First-principles data

Calculations on chalcopyrite ZnGeAs₂ (I4̄2d) (-3% uniaxial strain along [100], other dimensions held) with PBEsol yield a computed band gap of 0.28 eV. In experiments on unstrained ZnGeAs2 (chalcopyrite, I-42d), the band gap is 1.15 eV (300 K). With LDA, we obtain for Cd2SiO4 (Fddd) (remark: doubtful: it includes the strain energy of another functional's geometry) a formation energy per atom of -2.13 eV atom⁻¹. Calculations on YLuF2Cl4 (C2) with rev-vdW-DF2 (remark: doubtful) yield a CBM effective mass of 1.76 m_e. Calculations on cubic perovskite SrSiO₃ (-0.8% uniaxial strain along [110]) with r2SCAN yield a volume per atom of 9.8 Å³ per atom. Measurements on unstrained SrSiO3 (C2/c) find a volume of 14.92 Å³/atom (293 K, diffraction).